Simulation summary

DFT-LDA run on PbSnGe2 (P-4m2, tetragonal), uniaxial strain ε = +1.5% along [100] finished: volume = 28.5 Å³/atom
DFT (PBE) run on Co (Fm-3m, cubic) finished: bulk modulus = 206 GPa; vs lab value: bulk modulus = 187 GPa (fcc)
DFT-LDA run on epsilon-InSe finished: lowest optical phonon at the zone centre (negative if imaginary) = 18.05 cm⁻¹
MACE-MPA-0 (machine-learned potential) run on As2Pb2O7 (Fd-3m, cubic) finished: formation energy = -1.18 eV/atom
DFT-LDA run on Sn3CdS4 (P4mm, tetragonal) finished: formation energy = -0.32 eV/atom
r2SCAN meta-GGA run on α-Ta5Si3 (I4/mcm), +1% biaxial strain in the (110) plane, other dimensions held finished: density of states within about 0.4 eV of the Fermi level = 0.348 states/eV per atom, energy relative to the unstrained cell = 5.174 meV/atom, mean in-plane stress, positive in tension = 5.154 GPa
WC run on ordered Sn0.5Ge0.5Te2, free-standing 2D crystal finished: density of states within about 0.2 eV of the Fermi level = 0.632 states/eV per atom
r2SCAN meta-GGA run on Au2PtIr (P-6m2, hexagonal) finished: volume = 16.1 Å³/atom
WC run on gamma-Si3N4 (Fd-3m), at 15 GPa finished: computed band gap = 3.42 eV; vs lab value: Si3N4 (c (cubic), Fd-3m) at ambient pressure: band gap = 4.8 eV
SevenNet-l3i5 (machine-learned potential) run on ZnCoOTe (R3m, rhombohedral), biaxial ε∥ = +1%, (0001) plane finished: energy relative to the unstrained cell = 1.218 meV/atom, mean in-plane stress, positive in tension = 1.157 GPa
DFT (PBEsol) run on Pb3Mg (Pm-3m, cubic) finished: density = 9.594 g/cm³, mean distance to the nearest neighbour = 3.406 Å, lattice constant a = 4.817 Å, mean distance from the Pb site to its 12 nearest neighbours = 3.406 Å
PET-MAD-S 1.6+D3(BJ) (machine-learned potential) run on SbSI (P21/m), -0.5% uniaxial strain along [100] finished: volume = 32.5 Å³/atom; vs lab value: unstrained SbSI (Pnma): volume = 29.49 Å³/atom (diffraction)
DFT-LDA run on ScGaAlN3 (I4mm), -1% biaxial strain in the (001) plane (remark: doubtful) finished: mean electron effective mass = 0.21 m_e
DFT-LDA run on Al2ScYN4 (Pmm2, orthorhombic) finished: mean electron effective mass = 0.34 m_e
RPBE+D3 run on BiSbO4 (Cmmm, orthorhombic), uniaxial strain ε = +2.4% along [010] finished: computed smallest direct gap = 1.756 eV
PET-OMAD-S (machine-learned potential) run on monoclinic BiBaO3 (C2/m, monoclinic), uniaxial strain ε = +1% along [010] finished: energy relative to the unstrained cell = 0.628 meV/atom, uniaxial stress, positive in tension = 1.246 GPa